DFT results

When orthorhombic K4Cl3Br [Pmmm] (+2.4% (010) biaxial strain, out-of-plane dimension fixed) is calculated with LDA, the hole effective mass m_h* harmonically averaged over directions is 0.972 m_e, the energy relative to the unstrained structure is 4.950 meV/atom and the average of the two in-plane principal stresses (tension taken as positive) is 1.333 GPa. When RuCoPtSi6 [Imm2] (-1% biaxial strain in the (100) plane) is calculated with PBE, the electronic DOS in a window of about ±0.2 eV centered on the Fermi energy is 0.350 states/eV per atom, the energy relative to the unstrained structure is 1.776 meV/atom and the average of the two in-plane principal stresses (tension taken as positive) is -1.914 GPa. We ran PET-MAD-S 1.6 (machine-learned potential) on HfSeN2S [I-4m2] (remark: without LO-TO splitting) and found that its top zone-centre optical mode is 678 cm⁻¹. We ran PET-OMat-S (machine-learned potential) on Li2GeTeO6 [R3] (-1% biaxial strain in the (0001) plane) and found that its mean atomic volume is 10 A^3/atom. We ran PBEsol on GeTi3O8 [P312] (-3% uniaxial strain along [0001]) (remark: without LO-TO splitting) and found that its top zone-centre optical mode is 1038 cm⁻¹. We ran LDA on WMoS4 [P-6m2] (+1.5% biaxial strain in the (0001) plane) and found that its hole effective mass m_h* harmonically averaged over directions is 0.615 m_e. When trigonal VSnSe2S2 [P3m1] (-1.5% [1-100] uniaxial strain) is calculated with PBE+D3(BJ), the mean atomic volume is 21 A^3/atom. When tetragonal PbBi2SnO6 [P4/mmm] is calculated with SevenNet-0 (machine-learned potential), the min. optical phonon freq. at Γ (imag. as negative) is -200.1 cm⁻¹. We ran revPBE on cubic IrCu3N [Pm-3m] and found that its electronic DOS in a window of about ±0.2 eV centered on the Fermi energy is 0.809 states/eV per atom. When CuZr2 [C2/m] (-3.6% biaxial strain in the (010) plane, other dimensions held) is calculated with PBEsol, the calculated energy gap is 0.0 eV. Experimentally, unstrained CuZr2 (I4/mmm) has a band gap of 0 eV (a metal, no gap). We ran PET-OMat-S (machine-learned potential) on cubic niobium subcarbide [Fd-3m] (remark: doubtful: the cell is unstable against strain in DFT) and found that its elastic stiffness c11 is 194.9 GPa, its elastic stiffness c12 is 209.2 GPa and its elastic stiffness c44 is 85.94 GPa. We ran PBE on trigonal Ga5Al3As8 [P3m1] (ordered, space group P3m1, 12% unlike pairs) and found that its ΔE_f is -0.4 eV atom⁻¹. We ran rev-vdW-DF2 on CuSn3O4 [P4mm] (+4.5% biaxial strain in the (100) plane) and found that its electronic DOS in a window of about ±0.2 eV centered on the Fermi energy is 0.229 states/eV per atom and its average of the two in-plane principal stresses (tension taken as positive) is 2.135 GPa. When tetragonal indium(III) antimonide [P4/mmm] is calculated with PBEsol, the mean atomic volume is 28 A^3/atom. Experiment gives InSb (F-43m) a volume of 34.12 Å³/atom (diffraction). When ZrGa12 [Fm-3m] is calculated with PBEsol, the theoretical density is 5.403 g/cm³, the nearest-neighbor distance averaged over all atoms is 2.454 Å, the unit-cell parameter a is 10.45 Å and the Ga-site bond length averaged over the 5 nearest neighbours is 2.488 Å. When hexagonal Co6ZrSiGe5 [P-6m2] (+1.5% [1-100] uniaxial strain, lateral dimensions fixed) is calculated with PBEsol, the nearest-neighbor distance averaged over all atoms is 2.408 Å, the shortest center-to-vertex distance in the Zr coordination polyhedron is 2.611 Å and the maximum distance from Zr to its first-shell neighbors is 3.179 Å.